Simulation summary

With DFT-PBEsol, we obtain for AuCuSc<sub>2</sub> (space group #123) a calculated energy band gap of 0.00 eV.
Calculations on LuAuGe (space group P63mc) with DFT (r2SCAN) yield an average volume per atom of 19.9 Å³/atom. In the lab, LuAuGe (P63mc) shows a volume of 19.68 Å³/atom (diffraction).